{"formula": "rhombohedral ZrLa4", "sg": "R-3m", "case": "at 2 GPa", "xc": "HISS", "atomic volume [Å3/atom]": 33}
{"formula": "Ge5Si3", "sg": "R3m", "xc": "HISS", "atomic volume [Å3/atom]": 21}
{"formula": "rhombohedral KSbSe2", "sg": "R-3m", "xc": "PET-OMat-S+D3(BJ) (machine-learned potential)", "atomic volume [Å3/atom]": 29, "observed": "KSbSe2 (P-1): volume = 30.48 Å³/atom (diffraction)"}
{"formula": "AsO", "sg": "P-1", "xc": "r2SCAN+D3(BJ)", "atomic volume [Å3/atom]": 16}
{"formula": "tetragonal NbTiLa2Ge2", "sg": "P-4m2", "case": "-1% biaxial strain in the (001) plane", "xc": "MACE-MPA-0 (machine-learned potential)", "atomic volume [Å3/atom]": 23}
{"formula": "Mg2Cd4ZnS7", "sg": "R3m", "xc": "r²SCAN", "atomic volume [Å3/atom]": 24}
{"formula": "orthorhombic HfSnSi2O8", "sg": "Cmmm", "xc": "GGA-PBEsol", "atomic volume [Å3/atom]": 10}
{"formula": "In2Ga2AsP3", "sg": "Pmm2", "xc": "HSE", "atomic volume [Å3/atom]": 24}
{"formula": "tetragonal AgCuBeGeS4", "sg": "I-4", "xc": "LDA", "atomic volume [Å3/atom]": 18}
{"formula": "triclinic ordered BaSrTiTe3.5Se0.5", "sg": "P1", "case": "at 2 GPa", "xc": "GGA-PBEsol", "atomic volume [Å3/atom]": 32}
{"formula": "hexagonal MoZrC2", "sg": "P63/mmc", "xc": "GGA-PBEsol", "atomic volume [Å3/atom]": 11}
{"formula": "WZnAl2", "sg": "I4/mmm", "xc": "r²SCAN", "atomic volume [Å3/atom]": 15}
{"formula": "hexagonal Nb3Te4", "sg": "P63/m", "xc": "HSE", "atomic volume [Å3/atom]": 26, "observed": "volume = 25.69 Å³/atom (diffraction)"}
{"formula": "trigonal Mo2TiSi2C5", "sg": "P3m1", "xc": "r2SCAN+SOC", "atomic volume [Å3/atom]": 12}
{"formula": "trigonal Cd2Au2Ba3As4", "sg": "P-3m1", "xc": "GGA-PBEsol", "atomic volume [Å3/atom]": 27}
{"formula": "orthorhombic Pt4MoHf", "sg": "Pmmm", "xc": "r²SCAN", "atomic volume [Å3/atom]": 16}
{"formula": "tetragonal SnCdCu2Te4", "sg": "I-42m", "case": "+0.75% uniaxial strain along [100]", "xc": "r²SCAN", "atomic volume [Å3/atom]": 30}
{"formula": "hexagonal yttrium disilicide", "sg": "P6/mmm", "case": "+3.6% uniaxial strain along [1-100]", "xc": "SevenNet-0 (machine-learned potential)", "atomic volume [Å3/atom]": 19, "observed": "unstrained YSi2 (P6/mmm): volume = 17.53 Å³/atom (diffraction)"}
{"formula": "tetragonal CuScS2", "sg": "P-421m", "xc": "optB88-vdW", "atomic volume [Å3/atom]": 18, "observed": "CuScS2 (P3m1): volume = 18.40 Å³/atom (diffraction)"}
{"formula": "trigonal Hf2N2S", "sg": "P-3m1", "case": "+1.5% uniaxial strain along [0001]", "xc": "N12", "atomic volume [Å3/atom]": 14}
{"formula": "monoclinic InGaNBi", "sg": "Pm", "xc": "GGA-PBEsol", "atomic volume [Å3/atom]": 21}
{"formula": "tetragonal gallium niobate", "sg": "I-4", "xc": "HSE", "atomic volume [Å3/atom]": 25, "observed": "GaNbO4 (C2): volume = 12.59 Å³/atom (diffraction)"}
{"formula": "tetragonal ScLaS2", "sg": "P4/mmm", "xc": "GGA-PBEsol", "atomic volume [Å3/atom]": 21}
{"formula": "MgCdS2", "sg": "Pmmn", "xc": "r²SCAN", "atomic volume [Å3/atom]": 19}